Pt4SeS3(114) slab in I-42m by DFT (r2SCAN) -> γ_surf 0.98 J/m2
PdS2 in P2_1/c by r²SCAN+rVV10 -> magnetic moment 0.00 μB per atom
KBa6Nb3O13 in P4mm by DFT (r2SCAN) -> formation energy -2.94 eV atom⁻¹
CuAl3Se in R-3m, spin-orbit: if heavy by DFT (r2SCAN) -> r2SCAN resistivity of a square wire of width 8 nm at room temperature, including any spin-orbit correction 80.9 micro-ohm cm
Na3P in Fm-3m by DFT (r2SCAN) -> formation energy -0.41 eV atom⁻¹; vs experimental value: Na3P (Na3As type, P63/mmc): formation enthalpy = -32 kcal/mol
TlIn3P4 in P-43m, temperature: 300 by r²SCAN+rVV10 -> c-axis lattice thermal conductivity at room temperature from the Boltzmann transport equation with r2SCAN 21.28 W/m-K
Mg4Ga2SiB2 in P-6m2 by DFT (r2SCAN) -> mass per unit volume 3.38 g/cm³, energy relative to competing phases 155 meV atom⁻¹, cohesive energy 3.31 eV atom⁻¹, density of states at the Fermi energy 0.32 per eV per atom
Sc2Pt2BiSb in P-4m2, temperature: 300, grain: 50 by DFT (r2SCAN) -> largest principal value of the r2SCAN BTE lattice thermal conductivity tensor at room temperature 10.49 W/m-K, isotropic average of the lattice thermal conductivity tensor at room temperature without isotopic disorder (phonon Boltzmann equation, r2SCAN meta-GGA) 10.22 W/m-K, four-phonon contribution to the total scattering rate of heat-carrying phonons at room temperature (BTE, r2SCAN) 5.3 %, phonon mean free path at which the normalized cumulative κL reaches 0.5 (BTE with r2SCAN, T = 300 K) 91.5 nm, phononic thermal conductivity κph parallel to the crystallographic a axis at room temperature from the BTE at the r2SCAN level 10.49 W/m-K, b-axis κl at room temperature obtained by solving the BTE with the r²SCAN functional 10.49 W/m-K
pyrite-type MnSe2 by DFT (r2SCAN) -> bulk modulus B 56 GPa; vs experimental value: bulk modulus = 56.1 GPa (powder, synchrotron X-ray diffraction in a diamond-anvil cell)
Pb4HfTiO8 in P-4b2 by r²SCAN with independent particles and HSE06's gap, at long wavelengths -> Δn(ω→0) in the IPA 0.031, index of refraction n(λ → ∞) at the independent-particle level 2.26
SrAcGaTiO6 in P4_2/mmc by PBE0, of the electrons alone, at long wavelengths -> birefringence Δn 0.006, refractive index 2.110
MgCdInAsSe2 in P6_3mc by DFT (r2SCAN) -> formation energy -0.86 eV atom⁻¹
TlBaMg3V3O12 in Imma by DFT (r2SCAN) -> shear modulus 48 GPa, Young's modulus E 123 GPa
Mg12HfV4O18 in P2/m by r²SCANh -> magnetic moment 0.00 μB per atom
HfTa3SiB3O16 in P-4m2 by hybrid DFT (HSE06) -> volume per atom 9.3 A^3/atom
ScHf3C4 in Cmmm by DFT (r2SCAN) -> formation energy -0.92 eV atom⁻¹